ZrS2 in R-3m / HISS / calculated minimum direct energy gap: 3.002 eV / hole effective mass mh* harmonically averaged over directions: 0.829 m_0
CsRbBr2F2 in #107 / HISS / calculated minimum direct energy gap: 4.555 eV
(111) Sr2RuH6 surface in #225, 13.0 Å film / r²SCAN / calculated minimum direct energy gap: 2.596 eV
ZnPS3 in #2, nanosheet, 1 layer / TM / calculated minimum direct energy gap: 3.415 eV
MgHfO3 in R-3, (10-11) surface, 13.1 Å film / HSE06 / calculated minimum direct energy gap: 5.461 eV
InAlSbAs in #156 / r²SCAN / calculated minimum direct energy gap: 0.349 eV
(110) rubidium aluminate surface in #122, 11.9 Å film / HSE06 / calculated minimum direct energy gap: 4.359 eV
(100) Pb4SSe3 surface in #11, 8.6 Å film / WC / calculated minimum direct energy gap: 1.203 eV
TlOCl in Pmmn, sheet, 1 layer / LDA / calculated minimum direct energy gap: 1.436 eV
(010) SrMgH4 surface in #36, 6.6 Å film / sX-LDA / calculated minimum direct energy gap: 3.862 eV
Al2BPAs2 in #156 / HISS+SOC / calculated minimum direct energy gap: 1.348 eV / hole effective mass mh* harmonically averaged over directions: 0.277 m_0
(11-20) AlB3P2As2 surface in #156, 6.7 Å film / HSE06 / calculated minimum direct energy gap: 1.633 eV
(010) Cd5SSeTe3 surface in #8, 6.7 Å film / TM / calculated minimum direct energy gap: 1.694 eV
Cs2TeCl4Br2 in #139 / r²SCAN / calculated minimum direct energy gap: 2.800 eV
Pb3Sn2Se5 in Immm, (010) surface, 9.1 Å film / HSE06 / calculated minimum direct energy gap: 1.029 eV
KInTe2 in I4/mcm, (100) surface, 4.3 Å film / HSE06 / calculated minimum direct energy gap: 2.944 eV
(110) SnGe2 surface in #74, 8.0 Å film, hydrogen-capped / vdW-DF3-opt2 / calculated minimum direct energy gap: 1.256 eV
CaBiO2I in I4mm, (100) surface, 9.9 Å film / TASK / calculated minimum direct energy gap: 1.556 eV
(010) MgCdTe2 surface in #8, 11.4 Å film / HSE03 / calculated minimum direct energy gap: 2.478 eV
Al2PSb in R3m, (11-20) surface, 4.1 Å film / PBEsol / calculated minimum direct energy gap: 1.799 eV
(11-20) MgPb2S2Se surface in #156, 10.1 Å film / HSE06 / calculated minimum direct energy gap: 1.483 eV
In7GaSe5S3 in #6 / HSE06+D3(BJ) / calculated minimum direct energy gap: 1.389 eV / hole effective mass mh* harmonically averaged over directions: 0.308 m_0
(110) Cs2Ga2As2O surface in #12, 3.8 Å film / HSE06 / calculated minimum direct energy gap: 2.036 eV
(001) SrSnF6 surface in #225, 4.4 Å film / HISS+SOC / calculated minimum direct energy gap: 8.831 eV
RuAs3 in #2 / HSE06 / calculated minimum direct energy gap: 1.581 eV
MgPb3S4 in R-3m, (11-20) surface, 10.1 Å film / HSE06 / calculated minimum direct energy gap: 1.095 eV
tsumgallite (HGaO2), (010) surface plane, 4.5 Å film / r2SCAN+D3(BJ) / calculated minimum direct energy gap: 3.587 eV; vs lab value: HGaO2 (Pnma): band gap = 5.27 eV (film)
TlHF2 in #140 / LDA / calculated minimum direct energy gap: 3.398 eV
(11-20) InAlPSb surface in #156, 8.5 Å film / HSE06@PBE / calculated minimum direct energy gap: 1.848 eV
K2ThAu2Te4 in #12 / HSEsol / calculated minimum direct energy gap: 1.413 eV
YbCeSe3 in Cmcm, (100) surface, 4.0 Å film / HSE06 / calculated minimum direct energy gap: 0.689 eV
(010) SrCa4S5 surface in #12, 8.1 Å film / HISS / calculated minimum direct energy gap: 3.648 eV